{"formula": "NaAgS2O3·H2O", "sg": "Pc", "xc": "DFT (r2SCAN)", "mean net atomic charge of Na from Bader analysis [e]": 0.90, "mean net atomic charge of Ag from Bader analysis [e]": 0.50, "mean net atomic charge of H from Bader analysis [e]": 0.62, "mean net atomic charge of S from Bader analysis [e]": 1.42, "mean net atomic charge of O from Bader analysis [e]": -1.37}
{"formula": "C9H11BrN2O3", "sg": "P-1", "xc": "r²SCAN+rVV10", "formation enthalpy [eV/atom]": -0.31}
{"formula": "NiPt6Al", "sg": "Fmmm, No. 69", "xc": "DFT (r2SCAN)", "formation enthalpy [eV/atom]": -0.34}
{"formula": "SrZnP2", "sg": "Pnma, No. 62", "xc": "DFT (r2SCAN)", "unsigned quadrupole coupling constant (QCC) of Zn [MHz]": 4.58, "highest-frequency Zn NQR line [MHz]": 1.37}
{"formula": "V11Co", "sg": "Immm, No. 71", "xc": "DFT (r2SCAN)", "first-neighbor distance r(V–Co) [Å]": 2.52, "first-neighbor distance r(V–V) [Å]": 2.52}
{"formula": "CuSbSe", "sg": "P2_13, No. 198", "xc": "DFT (r2SCAN)", "n(Se 4p) per atom summed over filled states": 4.6, "occupied Se 4p band centre relative to E_F [eV]": -4.01}
{"formula": "RbNaAsH", "sg": "P3m1, No. 156", "xc": "r²SCAN+rVV10 shifted to the HSE06 gap", "calculated optical absorption onset relative to E_g [eV]": 0.31, "E_onset (direct absorption, α = 10/μm) [eV]": 2.83, "absorption coefficient at 589 nm from direct transitions [per μm]": 5.0, "ideal solar cell efficiency for a 0.5 μm thick absorber with direct absorption only [%]": 20.8}
{"formula": "UH4I5", "sg": "I4, No. 79", "xc": "r²SCAN+rVV10", "calculated VBM–CBM gap [eV]": 0.76}
{"formula": "NbRuAs", "sg": "F-43m, No. 216", "xc": "hybrid DFT (HSE06)", "calculated min. direct gap [eV]": 2.45, "calculated E_g^SOC [eV]": 1.03}
{"formula": "Fe2Pd3Pt2", "sg": "Cmmm, No. 65", "xc": "hybrid DFT (HSE06)", "calculated VBM–CBM gap [eV]": 0.00}
{"formula": "Li3CmAs2", "sg": "P-3m1, No. 164", "xc": "DFT (r2SCAN)", "reflectance at 450 nm [%]": 34, "reflectance at 550 nm [%]": 40, "reflectance at 633 nm [%]": 39, "reflectance at 650 nm [%]": 39}
{"formula": "Ba2HfO2S2", "sg": "I4/mmm, No. 139", "xc": "hybrid DFT (HSE06)", "calculated VBM–CBM gap [eV]": 3.63}
{"formula": "Ga", "sg": "Cmcm, No. 63", "xc": "DFT (r2SCAN)", "atomic volume [Å^3/atom]": 18.1, "expt.": "volume = 18.68 Å³/atom (257 K, diffraction)"}
{"formula": "ZrTi2Ni3PdAs4", "sg": "Pm, No. 6", "xc": "DFT (r2SCAN)", "ρλ along the worst axis [×10⁻¹⁶ Ω m²]": 114}
{"formula": "C11H14ClNO3S", "sg": "P-1", "xc": "r²SCAN+rVV10", "calculated VBM–CBM gap [eV]": 3.96}
{"formula": "Ca3Cu2Sn3", "sg": "C2/m, No. 12", "xc": "DFT (r2SCAN)", "electronic density of states N(E_F) with SO coupling [per eV per atom]": 0.32}
{"formula": "CaTiF6", "sg": "Fm-3m, No. 225", "xc": "r²SCAN + SOC", "split-off energy Δ_so [eV]": 0.032, "magnitude of the valence-band spin splitting [meV]": 0.00, "spin-splitting parameter α of the valence band [eV Å]": 0.00, "conduction-band spin-orbit splitting Δ_SO [eV]": 0.036, "spin splitting of the conduction band [meV]": 0.00}
{"formula": "K3CaHAs2O8", "sg": "C2/m, No. 12", "xc": "DFT (r2SCAN)", "Pugh's ratio B/G": 1.81, "v_l [km/s]": 5.36, "transverse elastic wave velocity v_t [km/s]": 3.02, "average acoustic velocity [km/s]": 3.36, "Debye temperature [K]": 404, "minimum lattice thermal conductivity [W/mK]": 1.0}
{"formula": "V3RhC", "sg": "C2/m, No. 12", "xc": "DFT (r2SCAN)", "formation enthalpy [eV/atom]": -0.41}
{"formula": "Y5AuGa2", "sg": "I4/mcm, No. 140", "xc": "DFT (r2SCAN)", "atomic volume [Å^3/atom]": 25.8}
{"formula": "NaNpSn2I8", "sg": "P2/m, No. 10", "xc": "r²SCAN+U", "absolute difference between majority- and minority-spin VBM energies [eV]": 0.20, "fully spin-polarised energy range at the bottom of the conduction band [eV]": 0.27}
{"formula": "Mg2MnSbO6", "sg": "P1, No. 1", "xc": "r²SCAN+U", "effective hole mass 9° away from the [01−1] direction [m_e]": 3.9, "valence-band hole effective mass at an angle of 19° to the reciprocal axis a* [m_e]": 22}
{"formula": "K2AgCaBr5", "sg": "Cmc21", "xc": "r²SCAN+rVV10", "calculated VBM–CBM gap [eV]": 3.25}
{"formula": "Nb2Ru3Ga", "sg": "Cmmm, No. 65", "xc": "DFT (r2SCAN)", "bare intraband plasma frequency ħω_p [eV]": 3.54, "lowest principal unscreened plasma frequency [eV]": 1.81, "first (lowest) plasmon energy [eV]": 13.24, "solar absorptance of an opaque sample [%]": 43, "visible light transmission (VLT) through a 10 nm film [%]": 12, "width of the energy range where the principal components of Re ε differ in sign [eV]": 0.00}